SmH3O3 (P63/m): calculated and measured properties

Lattice constant c
- measured: 3.65 Å (hexagonal)
- measured: 3.66 Å (hexagonal)
- measured: 3.683 Å (diffraction structure determination)
- calculated, DFT (PBE): 3.684 Å

Lattice constant a
- measured: 6.368 Å
- calculated, DFT (PBE): 6.449 Å

Density
- measured: 5210 kg/m³, or 5.21 g/cm³ (hexagonal)
- measured: 5.25 g/cm³
- calculated, r2SCAN+rVV10: 5.3 g/cm³
- calculated, DFT (PBE): 5.041 g/cm³
- calculated, HSE06+D3: 5.37 g/cm³

Formation energy
- measured: -1292 kJ/mol, or -1.913 eV/atom (formation enthalpy, 298.15 K)
- calculated, HSE06+D3: -2.071 eV/atom
- calculated, r2SCAN+rVV10: -2.14 eV/atom